DFT (r2SCAN) run on monoclinic Al2 Ca2 Sc1 Se6 (space group C2) finished: energy of formation = -1.54 eV/atom
vdW-DF-cx run on tetragonal Cu1 La4 Zn1 (space group P4/mmm), Ni-for-Cu substitution (Ni_Cu), 1 out of 4 (remark: doubtful: it includes the strain energy of another functional's geometry) finished: substitution energy = -0.02 eV
DFT (r2SCAN) run on hexagonal Ba1 Co2 Ga9 (space group P6/mmm) finished: lattice constant a = 7.835 Å, lattice constant c = 3.950 Å
DFT (PBEsol) run on orthorhombic Cl5 O2 U2 (space group Cmmm) finished: lattice constant a = 8.301 Å, lattice constant b = 13.67 Å, lattice constant c = 4.095 Å, density = 4.898 g/cm³, mean distance to the nearest neighbour = 2.416 Å, mean distance from U to its 2 nearest neighbours = 2.048 Å; vs lab value: a = 8.431, b = 13.663, c = 4.106 Å (X-ray diffraction, on the paper's own axes)